{"formula": "Al4PSb2As", "sg": "Pmm2, orthorhombic", "case": "at a pressure of 2 GPa", "xc": "B3LYP", "theoretical smallest direct gap [eV]": 1.934}
{"formula": "CoRu3Si4", "sg": "Pm, monoclinic", "case": "-0.75% strain applied along the [100] axis", "xc": "PBE", "longest distance from Co to its first shell of neighbours [Å]": 2.428, "mean transverse strain [%]": 0.260}
{"formula": "cubic perovskite lanthanum aluminium oxide", "case": "+1% (001) biaxial strain, out-of-plane dimension fixed", "xc": "LAK", "energy relative to the unstrained cell [meV/atom]": 2.585, "mean in-plane stress, positive in tension [GPa]": 4.618}
{"formula": "Li3RuC4", "sg": "Immm, orthorhombic", "xc": "r2SCAN", "density of states within about 0.2 eV of the Fermi level [states/eV per atom]": 0.291}
{"formula": "rutile niobium(IV) oxide", "sg": "P4_2/mnm, tetragonal", "xc": "PBE", "volume [Å³/atom]": 12.0, "experiment": "NbO2 (I41/a): volume = 11.59 Å³/atom (diffraction)"}
{"formula": "YScIn2N4", "sg": "Pmm2", "case": "+1.6% uniaxial strain along [100], other dimensions held", "xc": "PET-OMat-S (machine-learned potential)", "energy relative to the unstrained cell [meV/atom]": 3.356, "uniaxial stress, positive in tension [GPa]": 5.051}
{"formula": "SbGa4PAs4", "sg": "Cm, monoclinic", "xc": "GFN1-xTB (tight binding)", "volume [Å³/atom]": 24.5}
{"formula": "Sr2HfTiO6", "sg": "Pmm2", "xc": "MACE-MPA-0 (machine-learned potential)", "volume [Å³/atom]": 13.4}
{"formula": "CdScInO4", "sg": "R3m, rhombohedral", "case": "+1.5% strain applied along the [0001] axis", "xc": "RPBE", "hole mass (harmonic mean over directions) [m_e]": 2.344}
{"formula": "HfTaNb2Si4", "sg": "Pmmm, orthorhombic", "case": "at a pressure of 5 GPa", "xc": "PBE", "theoretical band gap [eV]": 0.00}
{"formula": "tungsten(IV) sulfide (WS2)", "sg": "P6_3/mmc, hexagonal", "case": "+4.5% strain applied along the [1-100] axis", "xc": "LDA+SOC", "energy relative to the unstrained cell [meV/atom]": 24.49, "uniaxial stress, positive in tension [GPa]": 9.833}
{"formula": "GeSi2O6", "sg": "C2, monoclinic", "xc": "HSE06", "theoretical smallest direct gap [eV]": 6.675}
{"formula": "LaBiAl2O6", "sg": "P4/mmm, tetragonal", "xc": "PBEsol", "remark": "doubtful: it includes the strain energy of another functional's geometry", "energy of formation [eV/atom]": -2.80}
{"formula": "Zr2SnHfO8", "sg": "I-42m, tetragonal", "xc": "MACE-MPA-0 (machine-learned potential)", "remark": "doubtful: the cell is unstable against strain in DFT", "elastic constant C11 [GPa]": 423.4, "elastic constant C12 [GPa]": 128.8, "elastic constant C13 [GPa]": 93.37, "elastic constant C33 [GPa]": 284.0, "elastic constant C44 [GPa]": 24.87}
{"formula": "Cu2InGaS4", "sg": "I-4, tetragonal", "case": "(001) biaxial strain, ε = -1.5%", "xc": "PBEsol0", "theoretical band gap [eV]": 2.11}
{"formula": "WVSe4", "sg": "P2_1/c, monoclinic", "case": "spin-restricted", "xc": "PBEsol", "theoretical band gap [eV]": 0.00}
{"formula": "Cu2InScO4", "sg": "P2/m", "xc": "LDA", "remark": "doubtful", "hole mass (harmonic mean over directions) [m_e]": 3.416}
{"formula": "MoWSSe3", "sg": "P3m1", "case": "+3% uniaxial strain along [0001], other dimensions held", "xc": "B3LYP", "theoretical band gap [eV]": 1.77}
{"formula": "Cu3Al", "sg": "Pmmn, orthorhombic", "case": "(010) biaxial strain, ε = +1%", "xc": "PBE", "lattice constant a [Å]": 4.283, "lattice constant b [Å]": 5.164, "lattice constant c [Å]": 4.589, "density [g/cm³]": 7.122, "mean distance to the nearest neighbour [Å]": 2.578, "shortest distance from Al to its first shell of neighbours [Å]": 2.582}
{"formula": "NaLiBi2O6", "sg": "R3", "xc": "PBE", "density [g/cm³]": 6.185, "mean distance to the nearest neighbour [Å]": 2.115, "lattice constant a [Å]": 5.610, "lattice constant c [Å]": 16.07, "mean distance from the Bi site to its first shell of neighbours [Å]": 2.135}
{"formula": "CdAl2HfO6", "sg": "P-3m1, trigonal", "case": "(0001) biaxial strain, ε = +3%", "xc": "PET-MAD-S 1.6 (machine-learned potential)", "volume [Å³/atom]": 11.6}
{"formula": "TaWCo6", "sg": "P4/mmm, tetragonal", "xc": "PBE", "density of states within about 0.2 eV of the Fermi level [states/eV per atom]": 0.898}
{"formula": "MnPd", "sg": "C2/m, monoclinic", "case": "at a pressure of 12 GPa", "xc": "PBE", "density of states within about 0.4 eV of the Fermi level [states/eV per atom]": 0.813, "largest spin moment on one atom [μB]": 3.245, "experiment": "MnPd (P4/mmm) at ambient pressure: ordered moment = 4.4 μB (for Mn, neutron diffraction)"}
{"formula": "SnSi3Ge4", "sg": "Pmm2, orthorhombic", "xc": "LDA", "lowest optical phonon at the zone centre (negative if imaginary) [cm⁻¹]": 55.91}
{"formula": "WVS2Te2", "sg": "P3m1", "xc": "HSE03", "theoretical band gap [eV]": 0.00}
{"formula": "CdHgZn2S4", "sg": "Cm, monoclinic", "case": "(010) biaxial strain, ε = -1.2%", "xc": "r2SCAN", "hole mass (harmonic mean over directions) [m_e]": 0.404, "energy relative to the unstrained cell [meV/atom]": 2.265, "mean in-plane stress, positive in tension [GPa]": -1.241}
{"formula": "Pt2GeSi", "sg": "P21/m", "xc": "PBEsol", "energy of formation [eV/atom]": -0.62}
{"formula": "tetragonal strontium titanium trioxide", "xc": "rigid-ion Morse (force field)", "remark": "doubtful: this method may have relaxed the cell to another structure than the given one", "lowest optical phonon at the zone centre (negative if imaginary) [cm⁻¹]": 169.3}
{"formula": "PtPdGeSi", "sg": "Pmc21", "xc": "MACE-MPA-0 (machine-learned potential)", "shear modulus (Hill average) [GPa]": 51.47, "Young's modulus (Hill average) [GPa]": 138.1}
{"formula": "PbMgSe2", "sg": "R-3m, rhombohedral", "case": "at a pressure of 1 GPa", "xc": "r2SCAN", "lattice constant a [Å]": 4.072, "lattice constant c [Å]": 20.46, "density [g/cm³]": 6.601, "mean distance to the nearest neighbour [Å]": 2.841, "mean distance from the Mg site to its 6 nearest neighbours [Å]": 2.770}
{"formula": "zinc monosulfide (ZnS)", "sg": "P3m1, trigonal", "case": "-3.6% strain applied along the [0001] axis", "xc": "revTPSS", "mean electron mass [m_e]": 0.18, "experiment": "unstrained ZnS (hexagonal (C6v)): electron mass = 0.28 m_e (single crystal)"}
{"formula": "CsCl-type RbBr", "sg": "Pm-3m", "case": "+0.75% uniaxial strain along [110]", "xc": "SevenNet-l3i5+D3(BJ) (machine-learned potential)", "energy relative to the unstrained cell [meV/atom]": 0.122, "uniaxial stress, positive in tension [GPa]": 0.147}